Calculated properties

| Crystal | Space group | System | Theory | Remark | Result | expt. |
|---|---|---|---|---|---|---|
| Ba6MoWO12 | No. 148 | (10-10)-plane biaxial strain: +2%, cell clamped out of plane | DFT-PBEsol | doubtful: two programs disagree under PBEsol | E_strained − E_unstrained 7.611 meV per atom | - |
| trigonal tellurium | - | - | DFT-PBEsol | - | mean atomic volume 32.1 Å^3/atom | volume = 33.77 Å³/atom (diffraction) |
| Ca2NiAu3Ga4 | No. 115 | (100)-plane biaxial strain: +1.2% | DFT-HSE06 | - | theoretical band gap 0.00 eV | - |
| Ta6Zr6PdPt3 | No. 146 | - | DFT-PBEsol | - | electronic DOS in a window of about ±0.4 eV centered on the Fermi energy 0.713 states/eV per atom | - |
| RuZrNbN2 | No. 160 | - | DFT-PBEsol | - | electronic DOS in a window of about ±0.2 eV centered on the Fermi energy 0.553 states/eV per atom | - |
| MgCd2HgSe4 | P3m1 | - | TM | - | theoretical band gap 0.58 eV | - |
| SrRuSn3 | No. 107 | - | PET-OMat-S (machine-learned potential) | - | min. optical phonon freq. at Γ (imag. as negative) 58.39 cm-1 | - |
| yttrium oxide bromide (YOBr) | No. 129 | - | B1WC | - | theoretical band gap 5.71 eV | - |
| Y3Sc3RhPbSi | P-6 | -1.2% biaxial strain in the (0001) plane | AM05 | doubtful: the average over energy may be far from the value at the Fermi level itself, and can even change the other way | electronic DOS in a window of about ±0.2 eV centered on the Fermi energy 1.058 states/eV per atom | - |
| Cu3ZnAl2 | No. 74 | (001)-plane biaxial strain: -3.6% | DFT-r2SCAN | doubtful: the k-mesh, or the interpolation on it, may be too coarse | electronic DOS in a window of about ±0.4 eV centered on the Fermi energy 0.170 states/eV per atom | - |
| Pt7Al | Fm-3m | at 2 GPa | DFT-HSE06 | doubtful | electronic DOS in a window of about ±0.2 eV centered on the Fermi energy 0.852 states/eV per atom | - |
| boron antimonide (BSb) | No. 136 | - | r²SCANh | - | theoretical smallest valence-to-conduction band gap at the same k-point 1.376 eV | - |